HISS run on VW₃S₇Te [P3m1, No. 156] finished: highest spin moment of any atom = 1.196 μ_B
MGGAC run on Pr2O2S [P-3m1] finished: highest spin moment of any atom = 1.863 μ_B
rVV10 run on LuFe₂CoC [P4/mmm, No. 123], at the lattice parameters of ScFe₂CoC (remark: doubtful: the result may owe much to the strain of another method's geometry) finished: highest spin moment of any atom = 0.789 μ_B
HISS run on Na₂VS₂F [C2/m, No. 12] finished: highest spin moment of any atom = 1.854 μ_B
HSEsol run on Hf₂SnV₂Te₁₀ [P3̄m1, No. 164] finished: highest spin moment of any atom = 1.957 μ_B
PBEsol+SOC run on LiGaMn2O6 [R3], spins alternating (0001) planes finished: highest spin moment of any atom = 2.567 μ_B, maximum on-site orbital magnetic moment (absolute value) = 0.021 μ_B
r2SCAN run on Cr₂Al [P3̄m1, No. 164], uud state finished: highest spin moment of any atom = 0.007 μ_B; vs lab value: Cr2Al (tetragonal MoSi2 type, I4/mmm): ordered moment = 1.06 μB (for Cr, 298 K, powder neutron diffraction)
PBEsol run on MnHg3Se4 [P-43m], spins alternating (111) planes finished: highest spin moment of any atom = 4.123 μ_B, E − E_FM (FM-initialized reference) = -10.82 meV per Mn atom
HSE06 run on Pb2YFe3O8 [P4/mmm], on the lattice of Ba2YFe3O8 finished: highest spin moment of any atom = 4.276 μ_B
HSEsol run on Ca₂Ti₂As₂OCl₂ [I4/mmm, No. 139], (001) biaxial strain, ε = +1.5% finished: highest spin moment of any atom = 0.827 μ_B
PBEsol+SOC run on CmO2 [Fm-3m], -1% biaxial strain in the (111) plane finished: highest spin moment of any atom = 5.628 μ_B, maximum on-site orbital magnetic moment (absolute value) = 0.671 μ_B
AM05 run on MgCdCoAs₂O₈ [P1, No. 1] finished: highest spin moment of any atom = 2.577 μ_B
vdW-DF2 run on CuNi₂IO₆ [R3, No. 146] (remark: doubtful: the cells may be in different spin or electronic states, so their differences needn't come from the stated change) finished: highest spin moment of any atom = 1.312 μ_B
HSE06 run on CuSeO3 [P21/m], on the lattice of AgSeO3 finished: highest spin moment of any atom = 0.712 μ_B; vs lab value: unstrained CuSeO3 (monoclinic, P21/c): ordered moment = 0.73 μB (for Cu, 1.5 K, neutron diffraction)
r²SCAN+D3(BJ) run on IrSi₄O₁₀ [P4/ncc, No. 130] (remark: doubtful: two programs disagree under rVV10) finished: highest spin moment of any atom = 1.465 μ_B
HSE06 run on CrAl₅ [P6̄2m, No. 189] finished: highest spin moment of any atom = 3.227 μ_B
vdW-DF-cx run on VTe [Cmcm, No. 63] finished: highest spin moment of any atom = 2.004 μ_B
HSE06 run on Sr2CrTaO6 [P4/mcc] (remark: not the ground state) finished: highest spin moment of any atom = 2.805 μ_B, median optical transition energy = 9.495 eV
mBEEF run on V₄Cd₅O₁₂ [C2/c, No. 15] finished: highest spin moment of any atom = 1.894 μ_B
HSE06 run on SmInTeSe [R3m, No. 160] finished: highest spin moment of any atom = 5.519 μ_B
AM05 run on Rb₂LiNiF₆ [Fm3̄m, No. 225], AFM stacking of FM (001) layers (remark: doubtful: the cells may differ in a second way, such as a distortion that only some of them made, so their differences needn't come from the stated change) finished: highest spin moment of any atom = 0.766 μ_B
r2SCAN run on CoAl₂SO₈ [Cmmm, No. 65], +1.6% biaxial (001) strain at constant perpendicular cell length finished: highest spin moment of any atom = 0.781 μ_B, mean in-plane normal stress in the tension-positive convention = 7.453 GPa
r2SCAN run on Mn₆Te₅S [R3, No. 146], +1.6% [112̄0] uniaxial strain, lateral dimensions fixed finished: highest spin moment of any atom = 4.415 μ_B, energy difference ΔE with respect to the unstrained lattice = 1.635 meV per atom, uniaxial stress (+ tensile, − compressive) = 1.395 GPa
PBEsol run on MnCo2B4 [Immm], spins parallel finished: highest spin moment of any atom = 1.394 μ_B, D(E) averaged from about 0.4 eV below to about 0.4 eV above E_F = 0.459 states/eV per atom, spin polarisation near the Fermi level = 22.74 %